First-principles data

According to PBE0, Li2O2 in #187 has a formation energy of -1.41 eV/atom. When Li2O2 (hexagonal, P63/mmc) is measured, the formation enthalpy is -636 kJ/mol.
According to r2SCAN+rVV10, Pt2CoFe in #44 has a formation energy of -0.25 eV/atom.
According to r2SCAN+rVV10, LaBi2O4I in P4mm has a formation energy of -1.97 eV/atom.
At the r2SCAN+U+rVV10 level, VSCl2 in Imm2 shows a formation energy of -1.02 eV/atom.
According to r2SCAN+U, CoSr3O3I2 in #187 has a formation energy of -2.28 eV/atom.
According to DFT (PBE), BeIr2LaSi in #129 has a formation energy of -0.82 eV/atom.
At the r2SCAN+D4 level, ZnHg3Cl4 in #2 shows a formation energy of -0.88 eV/atom.
According to r2SCAN+U, CuCoO5P in #74 has a formation energy of -1.65 eV/atom.
According to r2SCAN meta-GGA, OsO5P in #15 has a formation energy of -1.70 eV/atom.
At the r2SCAN meta-GGA level, Mn2Li2OS2 in #139 shows a formation energy of -1.43 eV/atom.
According to r2SCAN meta-GGA, KMg(CO3)(HCO3) in P1 has a formation energy of -1.82 eV/atom.
At the r2SCAN+rVV10 level, Ag3SbS3 in #9 shows a formation energy of -0.15 eV/atom. Experiment gives Ag3SbS3 (R3c) a formation enthalpy of -141 kJ/mol, or -0.2088 eV/atom (powder, 298 K, EMF with solid electrolyte).
According to r2SCAN+D4, IrGaI6 in #22 has a formation energy of -0.34 eV/atom.
At the r2SCAN meta-GGA level, LuB in #225 shows a formation energy of 0.18 eV/atom.
At the HSE06 hybrid DFT level, Al2BaSe2S2 in #5 shows a formation energy of -1.57 eV/atom.
At the r2SCAN meta-GGA level, MnSe in #9 shows a formation energy of -0.86 eV/atom. Experimentally, MnSe (α, Fm-3m) has a formation enthalpy of -177.9 kJ/mol (298 K).
At the vdW-DF-cx level, SnBi4Te7 in #164 shows a formation energy of -0.23 eV/atom. Measurements on it find a formation enthalpy of -255.8 kJ/mol (298 K, EMF).
According to r2SCAN meta-GGA, Co2NpSi2 in #139 has a formation energy of -0.60 eV/atom.
According to r2SCAN meta-GGA, W4VC4N in #156 has a formation energy of -0.35 eV/atom.
At the r2SCAN meta-GGA level, ZnYCsTe3 in #63 shows a formation energy of -1.32 eV/atom.
At the r2SCAN meta-GGA level, WIrSi in Pnma shows a formation energy of -0.39 eV/atom.
According to r2SCAN+U, FeKCl3 in #62 has a formation energy of -1.66 eV/atom.
At the r2SCAN meta-GGA level, CoK2H7 in #59 (treated as non-magnetic) shows a formation energy of -0.23 eV/atom.
At the r2SCAN+rVV10 level, Be3SiB2 in #206 shows a formation energy of -0.06 eV/atom.